Simulation summary

MnPSe3 (R-3); r2SCANh; calculated band gap: 2.5 eV [observed: band gap = 2.27 eV (rhombohedral van der Waals layered, optical absorption)]
MnSO4 (Cmcm); PET-OMATPES (a learned potential that was trained on r2SCAN), at its own relaxed structure and not DFT's; average volume per atom: 12 Å^3/atom [observed: volume = 12.09 Å³/atom (diffraction)]
BaSrTi2O6 (Fm-3m), r2SCAN-optimized structure; r2SCAN0; calculated band gap: 4.3 eV [observed: Ba0.5Sr0.5TiO3 (alloy, Pm-3m): optical gap = 3.05 eV (film, spin-coated at 5500 rpm on Si, annealed at 850 C, Tauc plot from reflectance)]
orthorhombic ZnSb (Pbca), r2SCAN-optimized structure; B3LYP; calculated band gap: 0.9 eV [observed: band gap = 0.56 eV]
hcp Cd; revPBE+D3; isotropic modulus of rigidity: 23.3 GPa; Young's modulus (isotropic average): 61.5 GPa; isotropic Poisson's ratio: 0.323; second-order elastic constant C11: 109 GPa; second-order elastic constant C12: 47.0 GPa; second-order elastic constant C13: 42.3 GPa [observed: shear modulus = 24 GPa (polycrystal, cast block, average over directions, torsion), Young's modulus = 62.6 GPa (hcp), Poisson's ratio = 0.3 (hexagonal, polycrystal), C11 = 114.5 GPa (single crystal, 300 K), C12 = 39.72 GPa (hcp, single crystal, 300 K, adiabatic), C13 = 40.6 GPa (single crystal, 298 K)]
cubic CsPbCl3 (Pm-3m); LDA; second-order elastic constant C33: 70.8 GPa; second-order elastic constant C44: 4.2 GPa; second-order elastic constant C66: 4.2 GPa [observed: C44 = 5.04 GPa (by ultrasound)]
NaYTe4O10 (P42/nbc), r2SCAN-optimized structure; LC-ωPBE; calculated band gap: 9.7 eV
LaRu4P12 (Im-3); B3LYP; second-order elastic constant C33: 285 GPa; second-order elastic constant C44: 111 GPa; second-order elastic constant C66: 111 GPa
AlB2-type ScB2 (P6/mmm); SCAN; formation enthalpy: -0.9 eV/atom [observed: formation enthalpy = -63.3 kcal/mol (298 K)]
monazite EuPO4; PBE0; second-order elastic constant C33: 182 GPa; second-order elastic constant C44: 58.8 GPa; second-order elastic constant C66: 55.3 GPa
Ti2GeC MAX phase (P63/mmc); HSE06; average volume per atom: 13 Å^3/atom
Ba2TiO4 (P21/c); optB86b-vdW; average volume per atom: 18 Å^3/atom [observed: volume = 17.65 Å³/atom (diffraction)]
RhSn2 (I4/mcm); revPBE; average volume per atom: 21 Å^3/atom [observed: volume = 19.25 Å³/atom (diffraction)]
B2 LuIr (Pm-3m); HSEsol; spin magnetic moment of Ir: 0.00 μ_B
PbFeO(BO3) (Pnma); HSE06+D3; calculated Eg^dir: 3.54 eV
seligmannite PbCuAsS3; PBE; formation enthalpy: -0.3 eV/atom
KCN (Pmmn); r2SCAN; cell length a: 4.232 Å; lattice parameter b: 6.142 Å; unit cell dimension c: 5.303 Å [observed: a = 4.187 Å (45 K, time-of-flight neutron powder diffraction, on the paper's own axes)]
PtTe (R-3m); revPBE; average volume per atom: 25 Å^3/atom [observed: volume = 22.65 Å³/atom (diffraction)]
Cs2CuCl4 (Pnma); B3LYP; cell length a: 10.143 Å; lattice parameter b: 7.921 Å; unit cell dimension c: 12.797 Å [observed: a = 9.76, b = 7.609, c = 12.397 Å (diffraction, on the paper's own axes)]
rock-salt BaSe (Fm-3m); PBE0; isotropic modulus of rigidity: 22.7 GPa; Young's modulus (isotropic average): 56.9 GPa; isotropic Poisson's ratio: 0.252; second-order elastic constant C11: 85.9 GPa; second-order elastic constant C12: 14.5 GPa; second-order elastic constant C13: 14.5 GPa
Bi2ZnB2O7 (Pba2); rVV10; second-order elastic constant C33: 170 GPa; second-order elastic constant C44: 54.8 GPa; second-order elastic constant C66: 44.4 GPa
fluorite EuF2; HSE06; formation enthalpy: -4.0 eV/atom [observed: formation enthalpy = -1188 kJ/mol (298 K, Knudsen effusion with gas dissociation energy)]
Heusler Co2VGa; PBE; spin magnetic moment of Co: 0.95 μ_B
Sr2SnSe5 (P21212); r2SCAN+rVV10; cell length a: 12.113 Å; lattice parameter b: 16.569 Å; unit cell dimension c: 8.609 Å [observed: a = 12.057, b = 16.583, c = 8.639 Å (293 K, diffraction, on the paper's own axes)]
half-Heusler ZrCoSb; optB88-vdW; average volume per atom: 19 Å^3/atom
SbF3 (Ama2); r2SCAN; formation enthalpy: -2.5 eV/atom [observed: formation enthalpy = -916 kJ/mol, or -2.37 eV/atom (298 K)]
o-TbMnO3; vdW-DF-cx (remark: in its own antiferromagnetic order; 4f moments left out); total magnetic moment per atom: 0.0 Bohr magnetons per atom
rock salt TiC (Fm-3m); revTPSS; second-order elastic constant C33: 552 GPa; second-order elastic constant C44: 173 GPa; second-order elastic constant C66: 173 GPa [observed: C44 = 175 GPa (cubic, single crystal, 298 K)]
ZrGeTe4 (Cmc21); r2SCAN-L; average volume per atom: 31 Å^3/atom [observed: volume = 29.04 Å³/atom (150 K, diffraction)]
rock salt KF, r2SCAN-optimized structure; DD-RSH-CAM; calculated Eg^dir: 12.74 eV [observed: band gap = 11.0 eV]
antifluorite Li2Se (Fm-3m); vdW-DF3-opt2; cell length a: 5.962 Å [observed: a = 6.017 Å (295 K)]
Tl2S (R3); PBEsol; formation enthalpy: -0.3 eV/atom [observed: Tl2S (R-3): formation enthalpy = -97.1 kJ/mol (298 K)]